Simulation summary

DFT (PBEsol) gives a substitutional carbon impurity at the nitrogen site (C<sub>N</sub>) in Sc<sub>3</sub>NTe<sub>3</sub> in P-62m (1 of 4 replaced) a lattice parameter a of 7.077 Å, a unit-cell edge length c of 3.801 Å, an average bond length at the dopant site (3 nearest neighbors) of 2.026 Å and a ΔV/V (per-atom volumes) of -0.224 %.
DFT (PBEsol) predicts that Si substituting for N in Li3BN2 in I41/amd (1 in 8) has a lattice parameter a of 6.637 Å, a unit-cell edge length c of 11.33 Å, a d<sub>avg</sub> (doped site to nearest atom) of 1.873 Å and a ΔV/V (per-atom volumes) of 13.40 %.
DFT (PBE) gives a substitutional scandium impurity at the hafnium site (Sc<sub>Hf</sub>) (site 2 of 3) in Hf<sub>6</sub>ZrC<sub>7</sub> (hafnium zirconium carbide) in R-3m (5.56% Sc substitution) a lattice parameter a of 3.293 Å, a unit-cell edge length c of 56.45 Å, an average bond length at the dopant site (6 nearest neighbors) of 2.349 Å and a ΔV/V (per-atom volumes) of 0.044 %.
DFT (PBEsol) predicts that a substitutional tungsten impurity at the tantalum site (W<sub>Ta</sub>) in ZrTiTaN<sub>3</sub> (zirconium titanium tantalum nitride) in P3m1 (1 of 4 replaced) has a lattice parameter a of 3.082 Å, a unit-cell edge length c of 7.634 Å, an average bond length at the dopant site (6 nearest neighbors) of 2.192 Å and a ΔV/V (per-atom volumes) of -0.260 %.
DFT (r2SCAN) predicts that MgLaGa in P31m has a lattice parameter a of 7.581 Å and a unit-cell edge length c of 4.633 Å.
DFT (PBEsol) predicts that ZrO<sub>2</sub> (zirconium oxide) in Pca2<sub>1</sub> has a lattice parameter a of 5.257 Å, a b lattice parameter of 5.051 Å, a unit-cell edge length c of 5.071 Å, a mass per unit volume of 6.078 g/cm3, a ⟨d<sub>NN</sub>⟩ of 2.066 Å and a shortest nearest-neighbor distance of 2.035 Å. Measurements on it find a = 5.26, b = 5.068, c = 5.077 Å (diffraction, on the paper's own axes). Measurements on ZrO2 (phase not stated) find a density of 6000 kg/m³, or 6 g/cm³ (engineering ceramic).
DFT (PBE) predicts that Sn in Imma has a lattice parameter a of 5.762 Å, a b lattice parameter of 6.058 Å, a unit-cell edge length c of 3.228 Å, a mass per unit volume of 6.998 g/cm3, a ⟨d<sub>NN</sub>⟩ of 3.066 Å and a shortest nearest-neighbor distance of 3.066 Å. When Sn (β (white), I41/amd) is measured, the density is 7290 kg/m³ (293 K).
PBE+D3(BJ) predicts that ordered GaTe<sub>0.25</sub>Se<sub>0.25</sub>S<sub>0.5</sub> in P3m1 has a lattice parameter a of 3.775 Å and a unit-cell edge length c of 15.86 Å.